Computed values

Calculations on Mg2RuH6 (#225) (-1% uniaxial strain parallel to [111]) with PBEsol yield an average electron effective mass of 0.71 mₑ. With r2SCAN, we obtain for Rh4InAl3 (#123) (under biaxial strain of -3% in the (001) plane, other dimensions fixed) a calculated Eg of 0.00 eV. Calculations on C2H6Zn (#14) (at a pressure of 2 GPa) with rVV10 (remark: doubtful: it relaxed to a cell whose proportions differ from the given one's by over 8%) yield a V/N of 8.4 Å³/atom. Experimentally, C2H6Zn (P21/c) at ambient pressure has a volume of 10.61 Å³/atom (150 K, diffraction). With HSE12, we obtain for a sheet of Sn2SeTe an electron affinity χ of 3.35 eV. With r2SCAN, we obtain for CoNiGe2 (#11) a V/N of 12.7 Å³/atom. Calculations on NbIr2Al3 (#123) (fixed NbNi2Al3 cell) with PET-OMat-S (machine-learned potential) yield an elastic stiffness constant C44 of 162.9 GPa, a ν_VRH of 0.290, an isotropic aggregate VP of 6.294 km s⁻¹, a transverse sound velocity vt of the polycrystalline aggregate of 3.421 km s⁻¹ and a θD from the mean sound velocity of 476.2 K. With r2SCAN, we obtain for Zr8In4Cd3Ga (#139) a ΔEf of -0.34 eV atom⁻¹. Calculations on Rh2Pt2Ni3Al7 (P4/mmm) with r²SCAN+rVV10 yield a V/N of 12.9 Å³/atom. Calculations on Ti3Mo4 (#139) (at a pressure of 5 GPa) with r2SCAN yield a unit-cell parameter a of 3.118 Å, a cell length c of 22.40 Å, a volumetric mass density of 8.043 g cm⁻³, an average nearest-neighbor distance of 2.684 Å, a shortest bond length from Mo to its first coordination sphere of 2.660 Å and a longest center-to-vertex distance in the Mo coordination polyhedron of 3.276 Å. With r2SCAN, we obtain for KHf2PbSe6 (C2/c) an electronic DOS in a window of about ±0.4 eV centered on the Fermi energy of 0.276 states/eV per atom. Calculations on MnBi2O6 (#162) with HSEsol (remark: not the ground state) yield a largest local spin magnetic moment μ_spin of 3.226 μ_B. Calculations on BaZn2Si (#63) with r2SCAN yield a bulk modulus of 50 GPa. With r2SCAN, we obtain for vacancy-ordered double perovskite Rb2SeBr6 (at a pressure of 8 GPa) a V/N of 26.0 Å³/atom. With rVV10, we obtain for tin telluride (SnTe) (#11) a V/N of 33.7 Å³/atom. In the lab, SnTe (Fm-3m) shows a volume of 31.45 Å³/atom (diffraction). With r²SCAN+D3(BJ), we obtain for orthorhombic bismuth sulfide a unit-cell parameter a of 11.35 Å, a cell length b of 3.982 Å, a cell length c of 11.07 Å, a volumetric mass density of 6.829 g cm⁻³ and an average nearest-neighbor distance of 2.654 Å. Experiment gives it a = 11.322 Å (powder X-ray diffraction, on the paper's own axes) and a density of 6.78 g/cm³ (bismuthinite). Calculations on AuPd4 (#139) with RPA@r²SCAN yield a ΔEf of -0.02 eV atom⁻¹. With HSE06, we obtain for Cd2PbSiAs4 (#121) a calculated Eg of 0.00 eV. With MACE-MPA-0 (machine-learned potential), we obtain for Zr6IrSb2 (#189) (under biaxial strain of +2.4% in the (0001) plane, other dimensions fixed) an E_strained − E_unstrained of 20.28 meV per atom and a mean biaxial stress (tension positive) of 5.869 GPa. With r²SCAN-L, we obtain for HfMnCoPt (#47) (biaxially strained by +1% in the (001) plane) a magnetization M of 0.96 Bohr magnetons per atom. Calculations on defect chalcopyrite HgIn2Te4 (I-4) with HSE06@PBE yield a calculated Eg of 1.16 eV. Measurements on it find a band gap of 0.86 eV. Calculations on PtCu5Ti4 (#156) with HSE06 (remark: doubtful: it includes the strain energy of another functional's geometry) yield a ΔEf of 0.09 eV atom⁻¹. Calculations on FeNi7 (#187) with MACE-MPA-0 (machine-learned potential) yield a lowest q = 0 optical phonon frequency ν_opt (minus sign if imaginary) of 134.0 cm-1. Calculations on Ti3Ni3GeSi2 (#44) with LDA yield a directionally averaged hole effective mass (harmonic mean) of 1.082 mₑ. Calculations on Mg4La4N4SO3 (#8) (biaxially strained by +3% in the (001) plane) with HSE06 yield a longest center-to-vertex distance in the O coordination polyhedron of 2.379 Å and a strain perpendicular to the (001) plane of -4.150 %. With r2SCAN, we obtain for Hf3Ni4Zn2 (C2/m) a volumetric mass density of 11.23 g cm⁻³, an average nearest-neighbor distance of 2.503 Å, a unit-cell parameter a of 7.794 Å, a cell length b of 4.406 Å, a cell length c of 7.894 Å and a lattice angle β of the conventional cell of 100.6 deg. With HSE06, we obtain for NiPtPd4Au2 (#139) a ΔEf of -0.15 eV atom⁻¹. Calculations on NaIF (#139) with PBEsol yield a ΔEf of -1.69 eV atom⁻¹. With r2SCAN, we obtain for VSn2 (#70) a volumetric mass density of 7.932 g cm⁻³, an average nearest-neighbor distance of 2.774 Å, a unit-cell parameter a of 5.505 Å, a cell length b of 9.410 Å, a cell length c of 18.64 Å and an average nearest-neighbor distance at the 10-coordinate V site of 2.808 Å. Experimentally, VSn2 (Fddd) has a = 5.485, b = 9.488, c = 18.667 Å (diffraction, on the paper's own axes). With PBEsol, we obtain for MnTi2Se4 (#12) (120° spiral magnetic order) an average nearest-neighbor distance of 2.533 Å. Calculations on ScNb4 (C2/m) with MACE-MPA-0 (machine-learned potential) (remark: without LO-TO splitting) yield an ω_max(Γ) of 173 cm-1. Calculations on niobium pentoxide (Nb2O5) (#12) ([100]–[010] shear strain: +1.12%) with rSCAN yield a directionally averaged hole effective mass (harmonic mean) of 1.224 mₑ. Calculations on MgO (Pm-3m) (at 4 GPa) with optB88-vdW yield a directionally averaged hole effective mass (harmonic mean) of 1.330 mₑ.